trigonal Ga2BNAs2 (space group P3m1, No. 156) | PBEsol | average volume per atom 16 Å³ per atom
rhombohedral Au3AgIn4 (space group R3, No. 146) | LDA | average volume per atom 20 Å³ per atom
triclinic CsPbInBr5Cl (space group P1, No. 1), pressure: 1.5 GPa | r2SCAN | average volume per atom 32 Å³ per atom
orthorhombic Co2Pd2Cu3 (space group Imm2, No. 44) | PBEsol | average volume per atom 12 Å³ per atom
rhombohedral RbIBr2 (space group R-3m, No. 166), [0001] axis strained uniaxially by +2.4% | r2SCAN | average volume per atom 55 Å³ per atom
tetragonal Au5Zn3 (space group P4/mmm, No. 123) | HSE06 | average volume per atom 16 Å³ per atom
α-CsReO4 (space group I41/amd, No. 141) | MACE-MPA-0 (machine-learned potential) | average volume per atom 24 Å³ per atom
tetragonal ZrTaNbSb (space group I4/mmm, No. 139) | SOGGA | average volume per atom 19 Å³ per atom
alpha′-Ag3In, [111] axis strained uniaxially by +2.4% | r2SCAN | average volume per atom 19 Å³ per atom; vs experiment: unstrained Ag3In (Pm-3m): volume = 17.79 Å³/atom (diffraction)
Ga5As2Sb3 (space group I-4m2), +0.8% uniaxial strain along [110] | PBEsol | average volume per atom 26 Å³ per atom
orthorhombic MgCo2AsP (space group Fmm2, No. 42), Fmm2 ordering | PBEsol | average volume per atom 14 Å³ per atom
orthorhombic C2Cl4N3P (space group Cmcm, No. 63), pressure: 2 GPa | SevenNet-l3i5+D3(BJ) (machine-learned potential) | average volume per atom 17 Å³ per atom